{"compound": "PdNiGeSi (010)", "space_group": "#31", "system": "t_film = 11.5 Å", "method": "r2SCAN", "workfunction [eV]": 4.84}
{"compound": "intermetallic La₂MnGa₆", "system": "slab model of the (111) surface, approximately 10 Å thick, indexed in the ordered unit cell, with Al on the outermost Ga sites", "method": "PBE", "workfunction [eV]": 3.96}
{"compound": "Co3Ni3P4", "space_group": "Pmm2", "system": "neutral P vacancy (next to 4 Co and 3 Ni), 30-atom cell, from the pure elements", "method": "r2SCAN", "E_f [eV]": 2.18}
{"compound": "ordered SnS₁.₅Se₀.₅", "space_group": "#8", "method": "r2SCAN+D3(BJ)", "mean interlayer d-spacing [Å]": 6.040}
{"compound": "intermetallic Au₂Cu (0001)", "space_group": "#164", "system": "t_film = 6.6 Å", "method": "LDA", "remark": "doubtful: it includes the strain energy of another functional's geometry", "γ_surf [J m-2]": 0.95}
{"compound": "Co₃NiSi₈ (cobalt nickel silicide)", "space_group": "#139", "system": "neutral Ni interstitial, 24-atom host supercell", "method": "r2SCAN", "electronic DOS in a window of about ±0.4 eV centered on the Fermi energy [states/eV per atom]": 0.204}
{"compound": "Sc4AlN5", "space_group": "C2/m", "system": "(100) surface, 4.5 Å film", "method": "HSEsol", "workfunction [eV]": 3.91}
{"compound": "TaNbN (tantalum niobium nitride)", "space_group": "#156", "method": "MACE-MPA-0 (machine-learned potential)", "C44 [GPa]": 33.88, "Voigt-Reuss-Hill Poisson ratio ν_VRH": 0.396, "polycrystalline longitudinal sound velocity [km/s]": 5.409, "shear sound speed (polycrystalline) [km/s]": 2.247, "elastic Debye temperature θD [K]": 318.8}
{"compound": "VS2", "system": "sheet", "method": "PBEsol", "electronic DOS in a window of about ±0.4 eV centered on the Fermi energy [states/eV per atom]": 0.544, "near-EF spin polarization [%]": -3.61, "maximum local spin moment [Bohr magnetons]": 0.657}
{"compound": "TiH₂ (titanium hydride)", "system": "slab model of the (111) surface, thickness: approx. 8 Å", "method": "PBE", "electronic DOS in a window of about ±0.2 eV centered on the Fermi energy [states/eV per atom]": 0.754}
{"compound": "rock salt calcium selenide (110)", "space_group": "#225", "system": "t_film = 4.2 Å", "method": "HSE06", "calculated lowest direct band-gap energy E_dir [eV]": 3.322, "lab value": "bulk CaSe (Fm-3m): smallest direct gap = 4.9 eV"}
{"compound": "Ga₂O₃ (gallium oxide)", "space_group": "#2", "system": "neutral O vacancy (site 2 of 3), Ga-rich case, periodic cell with 30 atoms", "method": "PW91", "remark": "doubtful: it includes the strain energy of another functional's geometry", "E_f [eV]": 1.33}
{"compound": "LaMnAs (lanthanum manganese arsenide)", "space_group": "#129", "system": "(100) surface, t_film = 4.0 Å", "method": "PBE", "maximum local spin moment [Bohr magnetons]": 1.190}
{"compound": "In2ClBr", "space_group": "Amm2", "method": "vdW-DF-cx", "hole effective mass (harmonic mean over directions) [mₑ]": 0.328}
{"compound": "CsCaBr₃ (cesium calcium bromide)", "space_group": "#194", "system": "neutral Ca vacancy, 30-atom host supercell", "method": "PBE+D3", "remark": "doubtful: the cell's symmetry or starting geometry may have kept it from a lower structure", "maximum local spin moment [Bohr magnetons]": 0.166}
{"compound": "ordered PtS₀.₇₅Se₁.₂₅", "space_group": "#156", "system": "Sb at the Pt position (site 4 of 4), on 1 of 12 sublattice sites", "method": "optB88-vdW", "remark": "doubtful: it includes the strain energy of another functional's geometry", "energy of substitution [eV]": 0.85}